DFT results

Within RPBE, the (11-20) surface of AuYS2 (P3m1) (11.0 Å film) (remark: doubtful: it includes the strain energy of another functional's geometry) is found to have a surface energy γ of 0.07 J m-2.
Oᵢ⁰ in Cu₂O (Pn3̄m, cubic) (O-rich limit, 24-atom supercell) was studied in MACE-MPA-0 (machine-learned potential), where its formation energy equals -0.49 eV.
Within PBE, the (100) surface plane of Hf₂KLaO₆ (I4̄2m, tetragonal) (11.4 Å thick layer) (remark: doubtful: it includes the strain energy of another functional's geometry) is found to have a surface energy γ of 1.12 J m-2.
V(Cl)⁰ in beta-ClHfN (24-site supercell) was studied in PBE+D3(BJ), where its mean outward relaxation of the nearest neighbours around the defect equals 0.001 Å and its greatest distance moved by any host atom equals 0.069 Å.
Bi substituting for Hf in HfZrS4 (P2/m) (1 in 4) was studied in r2SCAN+D3(BJ), where its substitution energy E_sub equals 5.58 eV.
V(O)⁰ (site 2 of 8) in HfO₈Ti₂Zr (Cm, monoclinic) (36-atom supercell, referenced to the pure elements) was studied in r2SCAN+D3(BJ)-ATM (remark: doubtful: it includes the strain energy of another functional's geometry), where its formation energy equals 6.04 eV.
Within PET-OMat-S (machine-learned potential), CaMgGe2Si2 (R3m) is found to have a bulk elastic modulus of 55 GPa.
Pb(Al) (site 4 of 5) in Al₅As₆Ga (Cm, monoclinic) (6.67% Pb doping) was studied in LDA (remark: doubtful), where its total spin moment per cell equals 0.000 μ_B and its largest local magnetic moment (spin contribution) equals 0.000 μ_B.
Within r2SCAN, the (101) surface plane of CuO (P4₂/mmc, tetragonal) (10.3 Å thick layer) is found to have a workfunction of 5.57 eV. Experimentally, CuO (C2/c) has a work function of 5.34 eV (photoelectric threshold of semiconductor, surface possibly not fully clean).
Within PBEsol, the (100) surface plane of BaCl₈La₂ (C2/m, monoclinic) (12.6 Å thick layer) is found to have an average distance from each atom to its closest neighbor of 2.854 Å, a slab thickness d between the centres of the outermost atoms of 11.86 Å and a smallest interatomic separation of 2.761 Å.
Within PBEsol, Cu₂LiNaSe₄Ti (P4̄2m, tetragonal) (remark: doubtful) is found to have a hole effective mass m_h* harmonically averaged over directions of 0.640 m₀.
Within LDA, the (100) surface plane of Cl₅K₄Na (C2/m, monoclinic) (12.8 Å thick layer) is found to have an ionization potential of 4.59 eV.
Within PBE, a (100) film of HfO₂ (t ≈ 9 Å, outermost Hf atoms replaced with Sn) is found to have a calculated E_g^dir of 0.846 eV.
C₅NNb₃Ta₃ (Pm, monoclinic) was studied in MACE-MPA-0 (machine-learned potential), where its average volume per atom equals 12.0 Å³ per atom.
Within PBE0@PBE, a sheet of Ga2TeSe (Cm) (1 layer) (remark: doubtful) is found to have an ionization potential of 6.07 eV.
The (11-20) surface of BeZnSTe (R3m) (7.8 Å film) was studied in HSE06@PBE, where its calculated E_g^dir equals 2.891 eV.
NbO₈TaY₂ (C2, monoclinic) was studied in LDA, where its calculated width of the largest electronic gap close to E_F equals 3.616 eV and its calculated E_gap (HOMO-LUMO) equals 3.616 eV.
Within PBE, the (110) surface plane of Co₃Fe₂Ni (Pmm2, orthorhombic) (8.1 Å thick layer) (remark: doubtful: it includes the strain energy of another functional's geometry) is found to have a surface energy γ of 2.42 J m-2.
Within HSE06@PBE, V(Se)⁰ in Ga₂SSe (P6₃mc, hexagonal) (biaxial ε_∥ = -1.5% on (0001), 32 atoms/cell) is found to have a calculated width of the largest electronic gap close to E_F of 0.977 eV and a calculated E_gap (HOMO-LUMO) of 0.977 eV.
Within optB88-vdW, a sheet of GeSe₄Sn (P2/m, monoclinic) (thickness 1 layer) is found to have an ionization potential of 5.95 eV.
Within AM05, the (001) surface plane of InO₃Sc (C2/m, monoclinic) (13.1 Å thick layer) is found to have a calculated E_gap of 2.76 eV.
Within PBEsol, a sheet of MoTe2 is found to have an EA of 3.73 eV.
B₂CsNa₄O₆Rb (Pmm2, orthorhombic) was studied in MACE-MPA-0 (machine-learned potential), where its Hill shear modulus equals 19.81 GPa, its Hill-averaged Young's modulus equals 51.57 GPa, its highest phonon frequency at q = 0 for the cell used in the calculation equals 1158 cm⁻¹, its alloy formation enthalpy from the Pmmn parent compounds CsNa₂BO₃ and RbNa₂BO₃ equals 1.531 meV/atom, its Poisson's ratio (Voigt–Reuss–Hill average) equals 0.301 and its v_L (polycrystal) equals 4.497 km s⁻¹.
The (010) surface of GaAl2P2As (Imm2) (11.7 Å film) was studied in PBE, where its EA equals 4.30 eV.
Within PBE0@PBE, the (001) surface plane of tetragonal rutile O₂Sn (8.0 Å thick layer) is found to have an ionization potential of 8.25 eV. Measurements on O2Sn (P42/mnm) find an ionisation energy of 7.9 eV (valence band maximum relative to vacuum).
Within r2SCAN, the (100) surface plane of anti-Ruddlesden–Popper Bi₂Ca₄O (9.4 Å thick layer) is found to have an average distance from each atom to its closest neighbor of 2.699 Å, a slab thickness d between the centres of the outermost atoms of 7.769 Å and a smallest interatomic separation of 2.338 Å.
V(Cu)⁰ in AlCu (R3̄m, rhombohedral) (32-site supercell) was studied in PBEsol, where its mean outward relaxation of the nearest neighbours around the defect equals 0.008 Å and its greatest distance moved by any host atom equals 0.050 Å.
The (100) surface plane of Ge₂Si₂TiW (C2, monoclinic) (4.2 Å thick layer) was studied in r2SCAN, where its electronic DOS in a window of about ±0.2 eV centered on the Fermi energy equals 0.548 states/eV per atom.
Within PBE+D3(BJ), a sheet of Bi₂Te₃ (R3̄m, rhombohedral) (thickness 1 layer) is found to have a hole effective mass m_h* harmonically averaged over directions of 0.575 m₀.
hcp Sc (P6₃/mmc, hexagonal) was studied in PBE, where its average volume per atom equals 24.6 Å³ per atom. As measured, it has a volume of 24.81 Å³/atom (diffraction).
Within AM05, GeMoSi (I4mm, tetragonal) is found to have an electronic DOS in a window of about ±0.4 eV centered on the Fermi energy of 0.173 states/eV per atom.
Within r2SCAN+D3(BJ), a sheet of GeS2 (P42/nmc) (4 layers) (remark: doubtful) is found to have a hole effective mass m_h* harmonically averaged over directions of 0.693 m₀.